Formula	Symmetry	System	Theory	Remark	Result	measured
N4 Ti7 Zr1	Amm2, #38	uniaxially strained by -3% along [001]	DFT (r2SCAN)	-	D(E) averaged from about 0.4 eV below to about 0.4 eV above E_F 0.471 states/eV per atom; strain energy E_s 14.13 meV atom⁻¹; stress along the uniaxial loading direction (positive for tension) -12.12 GPa	-
Hg1 Te2 Zn1	R3m, #160	-	PET-OMAD-S (machine-learned potential)	without LO-TO splitting	top zone-centre optical mode 174 cm⁻¹	-
epsilon-Bi2O3	Pccn, #56	+1% biaxial strain parallel to (100)	CHGNet 0.3.0 (machine-learned potential)	-	strain energy E_s 0.480 meV atom⁻¹; ⟨σ_∥⟩ (tension positive) 0.472 GPa	-
La2FeAlO6	R-3	+3% biaxial strain in the (0001) plane	r2SCAN+rVV10	-	magnetic moment per atom 0.50 Bohr magnetons per atom	-
Co1 Ge2 Ti1	P4/mmm, #123	-	DFT (PBE)	-	formation energy -0.25 eV/atom	-
ZrTi5N4O6	Cm	-1% biaxial strain in the (001) plane	MACE-MPA-0+D3(BJ) (machine-learned potential)	-	strain energy E_s 2.641 meV atom⁻¹; ⟨σ_∥⟩ (tension positive) -3.577 GPa	-
B3 N4 Sb1	P-6m2, #187	-	r2SCAN+rVV10	-	D(E) averaged from about 0.2 eV below to about 0.2 eV above E_F 0.281 states/eV per atom	-
InAlSb2	P-4m2	+1% uniaxial strain along [100]	DFT (PBE)	doubtful: the gap is so narrow that the bands may be inverted	m_h* (harmonic average over directions) 0.055 m_e	-
C1 Nb1	F-43m, #216	-	revPBE	-	D(E) averaged from about 0.2 eV below to about 0.2 eV above E_F 0.487 states/eV per atom; Fermi velocity averaged over the Fermi surface 5.419 10⁵ m/s	-
Ge3Si3N8	Pm	-	rSCAN	-	calculated energy band gap 3.82 eV	-
TaReSi	Ima2	+1.5% biaxial strain in the (100) plane	DFT (r2SCAN)	-	D(E) averaged from about 0.4 eV below to about 0.4 eV above E_F 0.434 states/eV per atom; strain energy E_s 7.609 meV atom⁻¹; ⟨σ_∥⟩ (tension positive) 5.133 GPa	-
Nb1 Se2	-	2D form, uniaxial strain of +1.5% in the sheet plane, transverse to the shortest primitive vector	MACE-MPA-0 (machine-learned potential)	without LO-TO splitting	top zone-centre optical mode 288 cm⁻¹	-
Ge1 Ni2 Pd2 Si3	Pm, #6	-0.75% biaxial strain parallel to (010)	DFT (LDA)	-	D(E) averaged from about 0.2 eV below to about 0.2 eV above E_F 0.241 states/eV per atom; strain energy E_s 0.943 meV atom⁻¹; ⟨σ_∥⟩ (tension positive) -1.416 GPa	-
C1 Cd1 Se1 Zr1	P3m1, #156	-	vdW-DF	doubtful	m_h* (harmonic average over directions) 0.849 m_e	-
Li1 Sc1	P4/mmm, #123	-	DFT (PBEsol)	-	mass density 1.953 g/cc; ⟨d_NN⟩ 3.072 Å; cell parameter a 3.101 Å; c lattice constant 18.36 Å	-
Al1 Ba2 O6 Ta1	P4/mmm, #123	-	DFT (r2SCAN)	doubtful	m_h* (harmonic average over directions) 1.380 m_e	-
Cu5 Ir1 Ti3 W1	Amm2, #38	-	DFT (PBEsol)	-	volume per atom 13.4 Å³/atom	-
C6 Si5 Zr1	P31m, #157	-	PET-OMAD-S+D3(BJ) (machine-learned potential)	-	Voigt–Reuss–Hill shear modulus 121.2 GPa; Hill-averaged Young's modulus 303.6 GPa; second-order elastic constant C11 370.7 GPa; second-order elastic constant C12 152.1 GPa; second-order elastic constant C13 97.45 GPa; second-order elastic constant C33 406.7 GPa	-
Ba1 O6 Pb1 Sn1 Ti1	P4_2/mmc, #131	-	DFT (PBE)	doubtful	m_h* (harmonic average over directions) 1.566 m_e	-
Cu1 Ga1 O2	R-3m, #166	lattice parameters set to CuAlO2 values	DFT (PBEsol)	-	calculated energy band gap 1.34 eV	unstrained Cu1 Ga1 O2 (R-3m): band gap = 2.55 eV (powder, optical absorption)
Ge3 Si4 Sn1	Pm, #6	-	DFT (PBE)	-	volume per atom 23.2 Å³/atom	-
h-MgO	-	at p = 12 GPa	DFT (PBEsol)	-	lowest optical phonon frequency at Γ (imaginary shown as negative) 297.4 cm⁻¹	-
VWCN	R3m	-	PW91	-	volume per atom 10.0 Å³/atom	-
La1 Si4 Ti3	Pm, #6	-1.2% biaxial strain parallel to (010)	DFT (r2SCAN)	-	cell parameter a 5.139 Å; unit-cell edge length b 3.728 Å; c lattice constant 7.324 Å; mass density 4.676 g/cc; ⟨d_NN⟩ 2.536 Å; shortest Si nearest-neighbour distance 2.411 Å	-
Al3 In1 N4	P3m1, #156	-	hybrid DFT (HSE06)	-	calculated energy band gap 2.47 eV	-
Al1 Ga2 N4 Y1	Pm, #6	-0.8% biaxial strain parallel to (001)	DFT (LDA)	-	strain energy E_s 1.400 meV atom⁻¹; ⟨σ_∥⟩ (tension positive) -2.178 GPa	-
Co4N	Pm-3m	on the lattice of Mn4N	DFT (PBEsol)	-	magnetic moment per atom 1.24 Bohr magnetons per atom	-
BaSrSn2Se6	Imm2	-	BLYP	-	formation energy -1.00 eV/atom	-
Na6 O1 S5	P31m, #157	-1.5% biaxial strain parallel to (0001)	CHGNet 0.3.0 (machine-learned potential)	doubtful: it relaxed to a cell whose proportions differ from the given one's by over 8%	volume per atom 21.1 Å³/atom	-
Hg2 S1 Se1	R-3m, #166	-	PET-OMat-S (machine-learned potential)	-	formation energy 0.00 eV/atom	-
Ge1 Se1	-	2D form	LAK	-	m_h* (harmonic average over directions) 0.289 m_e	-
Ag1 Au3 Cu2 Sn2	Pm, #6	-3% biaxial strain parallel to (001)	PET-MAD-S 1.6 (machine-learned potential)	-	volume per atom 17.9 Å³/atom	-